[HSE06 hybrid DFT] Fr2AsCl5 [No. 107], biaxially strained by -0.75% in the (001) plane: theoretical direct gap Eg,dir = 4.342 eV
[HSE06 hybrid DFT] ordered Sn0.5Ge0.5O2 [No. 113]: theoretical direct gap Eg,dir = 3.017 eV
[DFT (PBEsol)] Tb2MnCo3Si4 [C222]: formation enthalpy = -0.83 eV atom⁻¹
[DFT (PBEsol)] MnNi2 [Fd-3m] (remark: not the ground state): formation enthalpy = 0.05 eV atom⁻¹
[DFT-LDA] ordered Cd0.8Mg0.2S [No. 119]: mean atomic volume = 24.0 Å³/atom
[DFT (PBEsol)] ordered Ta0.75Nb0.25Cr2 [No. 115]: bulk modulus K = 258 GPa
[MS-PBEl] La2Y2PSbBi2 [P2/m], +2.4% biaxial strain in the (100) plane, other dimensions held: theoretical bandgap = 0.00 eV
[HISS] Mg2AgAlSe4 [No. 121], (001) plane strained biaxially by +2.4%, remaining dimensions unchanged: theoretical direct gap Eg,dir = 3.224 eV, strain energy = 10.21 meV atom⁻¹, ⟨σ∥⟩ (tension positive) = 2.550 GPa
[TM] rutile-type tungsten(IV) oxide, biaxially strained by +0.5% in the (100) plane: mean atomic volume = 11.2 Å³/atom [expt.: unstrained WO2 (P21/c): volume = 11.09 Å³/atom (diffraction)]
[PET-OMat-S (machine-learned potential)] Sc3Pt2Sn3 [No. 189]: Voigt–Reuss–Hill shear modulus = 41.95 GPa, isotropic Young's modulus in the Voigt–Reuss–Hill (VRH) scheme = 108.7 GPa, stiffness matrix element C11 = 149.5 GPa, stiffness matrix element C12 = 57.97 GPa, stiffness matrix element C13 = 70.84 GPa, stiffness matrix element C33 = 108.0 GPa
[r2SCAN meta-GGA] Ir2Co4AlGa5 [I4/mmm]: lowest Γ-point phonon frequency excluding acoustic modes (imaginary reported as negative) = 89.68 cm-1
[DFT (PBEsol)] BaPb2O3 [No. 74]: mean atomic volume = 22.7 Å³/atom
[HSE06 hybrid DFT] La2Ir2Au [No. 71]: near-Fermi-level density of states (DOS, window half-width ≈ 0.2 eV) = 0.488 states/eV per atom
[r2SCAN+SOC] MgCdHg3S5 [R3m], -4.5% biaxial strain in the (10-10) plane, other dimensions held: theoretical bandgap = 0.60 eV
[PET-MAD-S 1.6 (machine-learned potential)] CaZrP [No. 129]: bulk modulus K = 78 GPa
[PET-OMAD-S (machine-learned potential)] CaMgScAg3 [No. 139]: mean atomic volume = 20.5 Å³/atom
[optB88-vdW] Ca2AuP [No. 160]: Voigt–Reuss–Hill shear modulus = 18.23 GPa, isotropic Young's modulus in the Voigt–Reuss–Hill (VRH) scheme = 47.69 GPa, stiffness matrix element C11 = 70.11 GPa, stiffness matrix element C12 = 33.56 GPa, stiffness matrix element C13 = 25.88 GPa
[HSE06 hybrid DFT] LiCd2InTeSe3 [No. 8]: calculated density = 5.055 g/cm^3, mean distance to the closest neighbouring atom = 2.622 Å, unit-cell parameter a = 8.734 Å, unit cell dimension b = 8.777 Å, c lattice constant = 7.462 Å, ∠(a, c) of the conventional cell = 125.2 degrees
[GFN1-xTB (tight binding)] B5N4P [No. 44]: lowest Γ-point phonon frequency excluding acoustic modes (imaginary reported as negative) = 287.8 cm-1
[HSE12+SOC] Ca6PtAg [No. 38], uniaxial strain ε = +1.5% along [010]: theoretical bandgap = 0.00 eV
[r2SCAN meta-GGA] gamma-phosphorus(V) nitride, uniaxial strain ε = -1% along [100]: strain energy = 2.722 meV atom⁻¹, uniaxial tensile stress (negative in compression) = -9.242 GPa
[PET-OMat-S (machine-learned potential)] WRu3In2 [No. 123]: Voigt–Reuss–Hill shear modulus = 73.16 GPa, isotropic Young's modulus in the Voigt–Reuss–Hill (VRH) scheme = 193.8 GPa, stiffness matrix element C11 = 257.8 GPa, stiffness matrix element C12 = 171.0 GPa, stiffness matrix element C13 = 142.1 GPa, stiffness matrix element C33 = 238.9 GPa
[r2SCAN meta-GGA] TaWMo2P4 [Amm2]: unit-cell parameter a = 3.217 Å, unit cell dimension b = 6.500 Å, c lattice constant = 11.29 Å, calculated density = 9.574 g/cm^3, mean distance to the closest neighbouring atom = 2.466 Å
[HSE06 hybrid DFT] TaTi2Ru3 [No. 123]: formation enthalpy = -0.85 eV atom⁻¹